Simulation summary

r2SCAN+rVV10 gives Zn3Al2Se6 in C2, no. 5 a bulk modulus of 52 GPa.
r2SCAN+U predicts that Cu32Cd15PdO64 in P1, no. 1 (remark: the magnetic order is undecided) has a highest magnetic moment on any atom of 0.54 μB, a magnetic polarization J of 0.02 T and a spin polarization ratio at the Fermi energy (absolute value) of 26 %.
r²SCAN predicts that the (10-14) surface plane of calcite-type InBO3 has a semilocal electron affinity χ = E_vac − EC of 4.06 eV and an ionization potential (semilocal DFT) of 7.65 eV.
r²SCAN gives Ag3CuTa12O32 in P222, no. 16 an ion-clamped dielectric constant (r²SCAN) of 5.82.
r²SCAN predicts that LiCd2GaS4 in I-42m, no. 121 has an ion-clamped dielectric constant (r²SCAN) of 4.96.
HSE06 gives Ca6N3HI2 in P-3m1, no. 164 a volume of 20.5 A^3/atom.
r²SCAN predicts that V5Mn4Os in P4/mmm, no. 123 has a bulk modulus of 111 GPa.
r2SCAN+rVV10 predicts that the (0001) surface plane of TlNdS2 in R-3m, no. 166 has a specific surface energy of 0.32 J m⁻².
PBEsol predicts that Zr4N in Cmce, no. 64 has a bulk modulus of 118 GPa.
r²SCAN predicts that Gd2MoO6 in C2/c has a mass density of 7.06 g/cm³, a formation energy ΔEcp relative to the most competing phases of -51 meV atom⁻¹ and an atomization energy per atom of 6.56 eV/atom.
the study of a defect in HSE06 (with r2SCAN's lattice and size correction) predicts that interstitial Ti in Lu2TiO5 in Cmcm has a HSE06-calculated depth ΔE of the deepest defect level from the closer of Ec and Ev of 1.70 eV.
r²SCAN gives the (0 0 1) surface plane of Fe4Al3 in I4/mmm, no. 139 a work function φ of 3.89 eV.
r2SCAN+rVV10 gives CoSnAs in P21/c, no. 14 a bulk modulus of 113 GPa.
r²SCAN predicts that PbGeO3 in R-3, no. 148 has an electron density-of-states effective mass of 0.95 m0, a valence-band DOS effective mass of 3.48 m0, a smallest vertical gap to the next band up among states near the conduction band edge of 0.62 eV, an effective electron mass mn* in the direction of lowest mass of 0.52 m0, an electron effective mass in the heaviest direction of 0.68 m0 and an abs(Ec↑ − Ec↓) of 0.00 eV.
r2SCAN+rVV10 predicts that the (4 0 -1) surface plane of Co2Ta4Se13 in C2/m, no. 12 (spin polarisation off) has a specific surface energy of 0.27 J m⁻².
r²SCAN predicts that interstitial Si in Sr4Ti3O10 in I4/mmm has a volume occupied by a single inserted Si atom of 27.4 Å^3 and a change in total cell magnetisation on addition of one silicon atom of 0.77 μB.
r²SCAN predicts that interstitial Cl in HfTaN in P4/nmm (remark: with the framework broken) has a binding energy of a single interstitial Cl atom of -1.58 eV.
r²SCAN predicts that G-phase Ta6Co16Ge7 has a modulus of rigidity (G) of 117 GPa and an E-modulus of 299 GPa.
HSE06 gives Bi7OsSb24S48 in P1, no. 1 a calculated E_gap of 1.11 eV.
r²SCAN gives the (1 3 1) surface plane of Sr5YO6 in C2/m, no. 12 a specific surface energy of 0.45 J m⁻².
r2SCAN+rVV10 predicts that the (1 0 -1) surface plane of La3Ni4Al7 in C2/m, no. 12 (another termination, nonmagnetic calculation) has a work function φ of 4.10 eV.
r2SCAN+rVV10 predicts that the (100) surface of MgHg2Cd2Te5 in I-4m2 has an ionization potential (semilocal DFT) of 5.28 eV and a semilocal electron affinity χ = E_vac − EC of 4.52 eV.
r²SCAN gives perovskite YTiO3 a highest magnetic moment on any atom of 0.65 μB, a magnetic polarization J of 0.20 T and an energy gain of the FM state over the most stable alternative spin configuration of 10 meV per magnetic atom. Experimentally, it has an ordered moment of 0.753 μB (for Ti, the component along the 7.6 Å axis, at 2 K, by neutron diffraction, on a powder) and a saturation moment per atom of 0.168 μB (orthorhombic GdFeO3-type perovskite, single crystal, 5 K, SQUID magnetometry).
r²SCAN gives Zn26SnO27 in F-43m, no. 216 (temperature: 300, carriers: electrons, doping: 19) an input longitudinal modulus for the AMSET calculation of 194 GPa.